formula; symmetry; case; functional; remark; result; observed
Zr4AsO2S; P-6m2; -; MACE-MPA-0 (machine-learned potential); -; "shear modulus (Hill average) 57.74 GPa; Young's modulus (Hill average) 154.9 GPa; elastic constant C11 221.5 GPa; elastic constant C12 130.7 GPa; elastic constant C13 136.8 GPa; elastic constant C33 215.8 GPa"; -
hexagonal CsAgTe; P-6m2; -; DFT (LDA); -; elastic Debye temperature 176.1 K; -
cubic Gd3ScO; Pm-3m; at 4.5 GPa; hybrid DFT (HSE06); not the ground state; "density of states within about 0.2 eV of the Fermi level 0.586 states/eV per atom; spin polarisation near the Fermi level 10.29 %; largest spin moment on one atom 7.240 μB"; -
tetragonal Au8Al; I4/mmm; -; DFT (r2SCAN); without LO-TO splitting; highest zone-center phonon frequency 170 cm-1; -
AuB; P4/nmm; on the lattice of IrB; PBEsol+SOC; -; density of states within about 0.2 eV of the Fermi level 0.325 states/eV per atom; -
MgIrCuGa; F-43m; -; BLYP; -; "density of states within about 0.2 eV of the Fermi level 0.401 states/eV per atom; mean Fermi velocity 7.529 10⁵ m/s"; -
BaSr3Ni4Si4; I4mm; at 1 GPa; DFT (r2SCAN); -; change in volume -3.479 %; -
rhombohedral ordered Mg0.2Cd0.8Te; R3m; +2.25% uniaxial strain along [1-100], other dimensions held; r2SCAN+rVV10; -; "energy relative to the unstrained cell 3.414 meV/atom; uniaxial stress, positive in tension 1.398 GPa"; -
2H-WSe2; P63/mmc; +3.6% shear strain between [11-20] and [0001]; MACE-MPA-0+D3(BJ) (machine-learned potential); -; "energy relative to the unstrained cell 1.447 meV/atom; shear stress 0.600 GPa"; -
trigonal CsNaAsH; P3m1; -; PET-OMat-S (machine-learned potential); -; "shear modulus (Hill average) 7.07 GPa; Young's modulus (Hill average) 17.78 GPa; elastic constant C11 28.87 GPa; elastic constant C12 11.43 GPa; elastic constant C13 6.01 GPa; elastic constant C33 14.10 GPa"; -
orthorhombic SrZn2O3; Immm; -; DFT-PBEsol; -; formation energy -1.90 eV/atom; -
rhombohedral KCuCl2; R-3m; -1% biaxial strain in the (0001) plane; hybrid DFT (HSE06); -; calculated smallest direct gap 5.066 eV; -
LuSbI6; C2; -1% biaxial strain in the (001) plane; optB88-vdW; -; calculated smallest direct gap 2.408 eV; -
monoclinic Y2H2SeS3; Pm; -1.5% uniaxial strain along [010]; rVV10; -; volume 22.0 Å³/atom; -
hexagonal calcium telluride; P63/mmc; +0.5% uniaxial strain along [1-100]; PET-OMat-S+D3(BJ) (machine-learned potential); -; "mean lattice thermal conductivity at 300 K 5.777 W/(m K); lattice thermal conductivity across the c axis at 300 K 5.322 W/(m K); lattice thermal conductivity along the c axis at 300 K 6.688 W/(m K); mean lattice thermal conductivity at 300 K with a single isotope of each element 5.971 W/(m K)"; -
rhombohedral ordered Cd0.75Zn0.25Se; R3m; -; DFT (r2SCAN); -; volume 27.3 Å³/atom; -
NdOF; P4/nmm; -; hybrid DFT (HSE06); -; calculated band gap 3.69 eV; -
Ti2CSi MAX phase; -; +1% biaxial strain in the (0001) plane; DFT (r2SCAN); -; strain normal to the (0001) plane -0.590 %; -
orthorhombic La3In2; Immm; -3.6% biaxial strain in the (010) plane, other dimensions held; DFT (r2SCAN); without LO-TO splitting; highest zone-center phonon frequency 165 cm-1; -
monoclinic CsVOBr2Cl2; C2; -; DFT-PBEsol; -; calculated band gap 0.97 eV; -
monoclinic Na2H2SSe; Pm; -; DFT-PBEsol; -; "hole mass (harmonic mean over directions) 0.661 m_e; shear modulus (Hill average) 7.56 GPa; Young's modulus (Hill average) 20.24 GPa; Poisson's ratio (Hill average) 0.338; longitudinal speed of sound in a polycrystal 3.531 km/s"; -
tetragonal Rb2NbO3F; I4mm; -; DFT (r2SCAN); -; "lattice constant a 3.998 Å; lattice constant c 14.52 Å; density 4.735 g/cm³; mean distance to the nearest neighbour 2.225 Å"; -
Nb; Im-3m; -0.75% uniaxial strain along [001]; DFT-PBEsol; -; "resistivity times mean free path, ρλ (in the basal plane) 3.852 10⁻¹⁶ Ω m²; resistivity times mean free path, ρλ (along c) 3.788 10⁻¹⁶ Ω m²; energy relative to the unstrained cell 0.542 meV/atom; uniaxial stress, positive in tension -1.260 GPa"; -
Al4Se3SCl4; P1; -; MACE-MPA-0+D3(BJ) (machine-learned potential); -; "shear modulus (Hill average) 10.58 GPa; Young's modulus (Hill average) 26.83 GPa; highest zone-centre vibration of the computed cell 527.1 cm⁻¹; energy of mixing from AlSCl and AlSeCl in the C2/m structure 0.084 meV/atom; Poisson's ratio (Hill average) 0.268"; -
Ga2AlN3; I-4m2; -0.8% uniaxial strain along [110]; DFT (LDA); -; calculated band gap 2.56 eV; Ga2AlN3 (alloy, P63mc): band gap = 4.09 eV (film, photoluminescence peak)
cubic Li9NTe3; Pm-3m; -; hybrid DFT (HSE06); -; calculated smallest direct gap 2.690 eV; -
monoclinic Mg2Zn4Sb3As; Cm; -; DFT (LDA); doubtful: it includes the strain energy of another functional's geometry; formation energy -0.13 eV/atom; -
rhombohedral Pb3MgZnTe5; R3m; -; DFT (r2SCAN); -; formation energy -0.52 eV/atom; -
monoclinic magnesium metaborate; C2/c; -; vdW-DF2; -; calculated smallest direct gap 6.658 eV; -
SnGe4C; I-4m2; at 1 GPa; hybrid DFT (HSE06); -; density of states within about 0.2 eV of the Fermi level 0.079 states/eV per atom; -
monoclinic LiAgO2; C2/m; -; RPA@r2SCAN; -; formation energy -0.82 eV/atom; -
tetragonal ordered AlSb0.5As0.5; P4/mmm; -; TM; -; volume 20.4 Å³/atom; -